DFT results

PdNi2Co (P3m1, no. 156) by DFT (PBE) -> net magnetic moment 0.89 μB/atom
cubic perovskite strontium cobaltite (Pm-3m, no. 221), under biaxial strain of +2% in the (111) plane by DFT (PBEsol) -> net magnetic moment 0.50 μB/atom; vs expt.: unstrained SrCoO3 (cubic perovskite, Pm-3m): saturation moment per atom = 0.5 μB
PdNiCo10 (P3m1, no. 156) by WC -> net magnetic moment 1.46 μB/atom
FeSi (P213), on the lattice of RuSi by RPBE -> net magnetic moment 0.53 μB/atom; vs expt.: unstrained FeSi (phase not stated): saturation moment per atom = 0.1 μB (5 K, disordered alloy, per Fe atom, magnetisation measurements)
Fe2Co3Ni3 (P4mm) by MS2 -> net magnetic moment 1.59 μB/atom
VSe2 (vanadium diselenide) (P-3m1, no. 164) by PBE+D3(BJ) (remark: not the ground state) -> net magnetic moment 0.16 μB/atom
AlRuSc2O6 (I4/m, no. 87) by HSE03 -> net magnetic moment 0.10 μB/atom
MgCoSn4 (I4/mcm) by DFT (PBE) -> net magnetic moment 0.00 μB/atom
Fe2Sr3O5Br2 (I4/mmm, no. 139) by DFT (PBE) -> net magnetic moment 0.69 μB/atom
Ni5Pd4Fe2Mn (Pmm2, no. 25), +2% biaxial strain parallel to (001), zero out-of-plane strain by DFT (PBE) -> net magnetic moment 1.21 μB/atom
NiPS3 (nickel thiophosphate), 2D slab by PBE+U (remark: not the ground state) -> net magnetic moment 0.40 μB/atom
TaMnNaO4 (P4_122, no. 91) by PBE+U -> net magnetic moment 0.00 μB/atom
TiCaAsBr (Pmm2, no. 25) by HSE06 hybrid DFT -> net magnetic moment 0.49 μB/atom
GdScO3 (P3m1, no. 156) by HSE03 -> net magnetic moment 1.40 μB/atom
CoNi3B2 (Fmm2), -2% uniaxial strain along [001] by WC -> net magnetic moment 0.13 μB/atom
NiMnP (P-62m, no. 189) by DFT (PBEsol) -> net magnetic moment 0.73 μB/atom